LaTeCl (space group P63mc) was studied in PET-OMAD-S+D3(BJ) (machine-learned potential), where its volume per atom equals 31.2 Å^3/atom.
Within HSE06, Ta2MoWN4 (space group Amm2) is found to have a volume per atom of 10.3 Å^3/atom.
MgAuZn2Se4 (space group I-42m) (+1.2% equibiaxial strain in (001)) was studied in BLYP, where its volume per atom equals 27.3 Å^3/atom.
Within PET-MAD-S 1.6 (machine-learned potential), LaTi2Ir3 (space group P4/mmm) is found to have a volume per atom of 17.4 Å^3/atom.
Within PET-MAD-S 1.6 (machine-learned potential), ScGa2AlN4 (space group R-3m) is found to have a volume per atom of 9.6 Å^3/atom.
Within optPBE-vdW, MgCdZnO3 (space group Imm2) is found to have a volume per atom of 13.8 Å^3/atom.
ordered LaAl0.25Ga0.75 (space group Cm) (+2% equibiaxial strain in (001)) was studied in r2SCAN, where its volume per atom equals 29.1 Å^3/atom.
ScZrTaO6 (space group P42nm) (+2.4% biaxial strain in the (001) plane) was studied in r2SCAN, where its volume per atom equals 12.6 Å^3/atom.
Within r2SCAN, ferroelectric LiNbO3 (space group R3c) is found to have a volume per atom of 10.6 Å^3/atom. Measurements on LiNbO3 (R3c) find a volume of 10.62 Å³/atom (300 K, diffraction).
Sc2Mn2Al (space group Immm) was studied in PBEsol, where its volume per atom equals 16.0 Å^3/atom.
ErCoSi (space group P4/nmm) was studied in SevenNet-0 (machine-learned potential), where its volume per atom equals 17.3 Å^3/atom.
Within r2SCAN, AuCu (space group Pmmn) is found to have a volume per atom of 14.7 Å^3/atom. As measured, AuCu (P4/mmm) has a volume of 14.39 Å³/atom (diffraction).
Within BEEF-vdW, Na2Bi2O2SSe (space group P4mm) is found to have a volume per atom of 20.1 Å^3/atom.
Within HSE06, Ta2Nb2NiPd (space group P4mm) is found to have a volume per atom of 16.1 Å^3/atom.
Within vdW-DF-cx, YHTeSe (space group Pm) is found to have a volume per atom of 26.5 Å^3/atom.
Within HSE06, vanadium monoselenide (space group P63/mmc) (-0.8% equibiaxial strain in (0001)) (remark: not the ground state) is found to have a volume per atom of 19.2 Å^3/atom. In experiments on unstrained VSe (P63/mmc), the volume is 16.59 Å³/atom (diffraction).